compound  space group  functional  remark  result  lab value
AsIO4  C2/c  r2SCAN+D4  -  mass density 4.75 g/cm3; energy above the lowest-energy combination of other phases 44 meV/atom  -
calcite-type InBO3  R-3c  a calculation of effective masses (r2SCAN on HSE06's structure, without spin-orbit coupling)  -  effective hole mass mh* along the direction of smallest mass 1.37 m_0; hole effective mass in the heaviest direction 4.02 m_0; vertical energy spacing from the valence band edge to the next band below 0.59 eV; smallest r²SCAN direct gap between the first and second conduction bands near the band edge 3.38 eV; minimum VB1–VB2 splitting over states near the VBM 0.18 eV  -
Pt2Mg2Li  Immm  GGA-PBEsol  -  electron-phonon resistivity at 300 K along the direction of highest conductivity 5.36 μΩ-cm; electrical resistivity anisotropy ratio (max/min) 1.20; electron-phonon resistivity at 77 K in the Ziman approximation 1.05 μΩ-cm; phonon-limited temperature coefficient of resistivity α (300 K) 0.364 % per K; Drude transport lifetime τtr at T = 300 K 24.7 fs; PBEsol plasma energy 5.76 eV  -
ordered Na0.5Li1.5Pt  P-6m2  r2SCAN+rVV10  -  fraction of incident solar radiation absorbed by a flat surface 46 %; average C_abs/V of a small sphere in water (λ = 400–700 nm) 14.7 μm² per μm³  -
NbBiS2  P-6m2  rev-vdW-DF2  -  cell volume per atom 21.8 Å3/atom  -
Bi2AgRbO4  C2/m  r²SCAN  -  cell volume per atom 21.1 Å3/atom  -
IrRhY2  Fm-3m  isotropic Eliashberg theory in r2SCAN  -  r2SCAN superconducting transition temperature from isotropic Eliashberg theory 0.0 K  -
PtCaSi3  I4mm  r²SCAN  -  fraction of incident solar radiation absorbed by a flat surface 42 %; quasi-static Q_LSPR (−ε1/ε2) at 633 nm 0.19; reflectance at 633 nm 53 %; light transmittance τv of a layer of thickness 10 nm under daylight illumination 34 %; polarization-dependent reflectance difference (633 nm) 24 points; second-highest principal plasma energy divided by the highest 1  -
SrCa2P2  P-3m1  r²SCAN  -  cell volume per atom 28.6 Å3/atom  -
SnSr3S4  Pm-3m  r2SCAN+rVV10  -  hole effective mass in the heaviest direction 0.08 m_0; vertical energy spacing from the valence band edge to the next band below 2.51 eV; smallest splitting between the lowest and next conduction bands near the conduction band minimum 0.00 eV; minimum VB1–VB2 splitting over states near the VBM 2.42 eV; average effective mass of the heavier carrier 0.24 m_0  -
TcZr2  I4/mmm  r²SCAN  -  shear modulus G 54.9 GPa; tensile modulus 144 GPa  -
TiNF  P21/c  r²SCAN  -  pressure derivative of the average refractive index (dn/dP) 0.02 10⁻³ per GPa; highest photoelastic stress coefficient 26.76 per TPa; maximum acousto-optical figure of merit n⁶p²/(ρv³) for longitudinal sound waves 12.41 10⁻¹⁵ s³/kg; largest Brillouin scattering figure of merit n⁷p²/ρv 2930 10⁻⁹ m² s/kg  -
Sn3PtBa  I4mm  r²SCAN  -  width of the hyperbolic energy window 0.00 eV; metric chroma (C*) 1; CIE 1976 lightness (L*) 79; a* -1; b* component in CIE L*a*b* color space 1; smallest principal plasma frequency ħω_p 3.73 eV  -
LuSe3  Cmcm  r2SCAN+rVV10  -  calculated VBM–CBM gap 0.00 eV  -
Cs3SbS4  R3m  r2SCAN+rVV10  -  shear modulus G 9.4 GPa; tensile modulus 23.7 GPa  -
InHgNb3Ti3  R3  GGA-PBEsol  -  total magnetic moment per atom 0.00 μB per atom  -
(SCl2)(Br2)  P2/c  r2SCAN+rVV10  -  cell volume per atom 29.0 Å3/atom  -
ice XI (H2O)  -  HSE  -  calculated VBM–CBM gap 7.39 eV  H2O (ice, P63/mmc): optical gap = 7.4 eV (ultraviolet absorption edge)
LuAgTe2  P-421m  r2SCAN+rVV10  -  cell volume per atom 28.1 Å3/atom  -
Nb2CN  I41/amd  r²SCAN  -  calculated VBM–CBM gap 0.00 eV  -
Ni2Cr2S5  C2/m  r²SCAN  -  mass density 4.34 g/cm3; energy above the lowest-energy combination of other phases 61 meV/atom; cohesive energy Ec 4.19 eV per atom  -
Y2TlTe6  I4/mmm  r2SCAN+rVV10  -  heat of formation -0.98 eV per atom  -
Cu2AgSe2  P-421m  r²SCAN  -  total magnetic moment per atom 0.00 μB per atom  -
BiAlF6  Fm-3m  r²SCAN  -  total magnetic moment per atom 0.00 μB per atom  -
LiGe2As3  Cc  HSE  -  cell volume per atom 22.9 Å3/atom  -
Ti2MgN2  P-3m1  r²SCAN  -  cell volume per atom 11.7 Å3/atom  -
LiGaS2  I-42d  GGA-PBEsol  -  calculated direct band gap 3.00 eV  LiGaS2 (orthorhombic Pna21): band gap = 4.15 eV (single crystal, optical absorption)
Ti4Mo3Zn  Im-3m  GGA-PBE  -  cell volume per atom 15.7 Å3/atom  -
Al2Bi2Cs2O7  P-3m1  a calculation of effective masses (r2SCAN on HSE06's structure, without spin-orbit coupling)  -  avg. mh* 3.50 m_0; electron DOS mass 1.29 m_0; electron effective mass in the lightest direction 0.63 m_0; electron effective mass in the heaviest direction 1.63 m_0; interband spacing to the next-higher band at the electron band edge 1.27 eV; density of states effective mass of holes mdh 6.47 m_0  -
OsGdH4  C2221  r²SCAN  the magnetic order is undecided  maximum on-site magnetic moment 6.89 μ_B; magnetic polarization J 1.49 T; spin polarization ratio at the Fermi energy (absolute value) 17 %; energy of the lowest non-ferromagnetic order relative to the ferromagnetic state 1 meV per magnetic atom  -
AgCsCl2  I-4m2  r2SCAN+rVV10  -  mass density 4.35 g/cm3; energy above the lowest-energy combination of other phases 31 meV/atom; cohesive energy Ec 3.13 eV per atom  -
Bi4PbTe7  P-3m1  rev-vdW-DF2  -  heat of formation -0.25 eV per atom  formation enthalpy = -223 kJ/mol